| crystal | space group | functional | atomic volume [Å³/atom] | measured |
|---|---|---|---|---|
| chromium diselenide | P3̄m1 | r2SCAN+rVV10 | 20 | - |
| NbFe₂Rh₃ | Cmmm | r2SCAN meta-GGA | 14 | - |
| HgTl2Te | P4/mmm | r2SCAN+rVV10 | 30 | - |
| Hf₂GeO₆ | P3̄1c | r2SCAN meta-GGA | 11 | - |
| CaAgSe₂ | P1 | r2SCAN meta-GGA | 24 | - |
| Bi₄Te₅ | P3̄m1 | r2SCAN+rVV10 | 35 | - |
| cubic CsGeI3 | Pm-3m | r2SCAN meta-GGA | 42 | CsGeI3 (R3m): volume = 42.79 Å³/atom (293 K, diffraction) |
| InGaO | P3m1 | r2SCAN meta-GGA | 19 | - |
| Sc₆Rh₈Ir₈Si₇ | Fm3̄m | r2SCAN meta-GGA | 15 | - |
| ZrSnW3N6 | P-3 | r2SCAN+rVV10 | 13 | - |
| tetragonal cesium azide | I4/mcm | r2SCAN meta-GGA | 22 | - |
| Ba₂OsC₂ | Cmcm | r2SCAN meta-GGA | 24 | - |
| dicobalt phosphide | Fm3̄m | r2SCAN+rVV10 | 11 | Co2P (Pnma): volume = 10.92 Å³/atom (diffraction) |
| PdInF₅ | P2₁/c | r2SCAN meta-GGA | 14 | - |
| Ba₂AgC | Cmce | r2SCAN meta-GGA | 32 | - |
| Ta₄MnC₅ | R3̄m | r2SCAN meta-GGA | 11 | - |
| FePt₂Cu | I4/mmm | r2SCAN meta-GGA | 14 | - |
| CaMn₈O₁₆ | Pc | r2SCAN+U | 11 | - |
| AuScTe3 | P1 | r2SCAN+rVV10 | 28 | - |
| Ag₂CoGe₂Te₅ | R3̄m | r2SCAN+rVV10 | 25 | - |
| La3Ti2N5 | I4/mmm | r2SCAN meta-GGA | 15 | - |
| Bi₂CrSbS₆ | R3̄m | r2SCAN+rVV10 | 22 | - |
| YPtTiTe₅ | P1 | r2SCAN+rVV10 | 29 | - |
| chromium antimony trisulfide | R3̄ | r2SCAN+rVV10 | 22 | - |